{"compound": "KBa₂RuNb₂O₉", "space_group": "P6₃/mmc", "system": "(101̄2) surface", "method": "DFT-r2SCAN", "surface energy per unit area [J/m²]": 1.2}
{"compound": "Li2Cu2O3", "space_group": "P-1", "method": "DFT-r2SCAN", "max. atomic moment [μB]": 0.64, "spontaneous magnetization [T]": 0.00, "FM stabilisation energy against the most favourable competing order [meV per magnetic atom]": -46}
{"compound": "aluminum phosphate (AlPO₄)", "space_group": "P4̄m2", "method": "DFT-r2SCAN", "cell volume per atom [Å^3/atom]": 10, "experiment": "AlPO4 (P3221): volume = 12.88 Å³/atom (298 K, diffraction)"}
{"compound": "RhVO4", "space_group": "P43", "method": "DFT-r2SCAN", "E_f [eV per atom]": -1.8}
{"compound": "RuIr11", "space_group": "P-1", "method": "DFT-r2SCAN", "magnetization M [μB/atom]": 0.0}
{"compound": "Cu₆FeAlRh₆O₁₅", "space_group": "P3m1", "method": "r2SCAN+U", "remark": "the magnetic order is undecided", "max. atomic moment [μB]": 3.58, "spontaneous magnetization [T]": 0.00}
{"compound": "Fe₄AlGeSi₃", "space_group": "P4mm", "method": "DFT-r2SCAN", "E_f [eV per atom]": -0.2}
{"compound": "FeMoO₃", "space_group": "R3c", "method": "r2SCAN+U", "remark": "the magnetic order is undecided", "max. atomic moment [μB]": 3.86, "spontaneous magnetization [T]": 0.00, "FM stabilisation energy against the most favourable competing order [meV per magnetic atom]": -203}
{"compound": "MgHf₂TaN₅", "space_group": "Cm", "system": "spin-unpolarized", "method": "DFT-r2SCAN", "E_f [eV per atom]": -1.6}
{"compound": "Sr3Nb2O8", "space_group": "R-3m", "method": "r2SCANh", "magnetization M [μB/atom]": 0.0}
{"compound": "La₂Cr₂O₅", "space_group": "P4₂/m", "method": "r2SCAN+U", "magnetization M [μB/atom]": 0.0}
{"compound": "Li₃CaAgSeI₄", "space_group": "P3m1", "method": "DFT-r2SCAN", "bulk modulus B0 [GPa]": 22}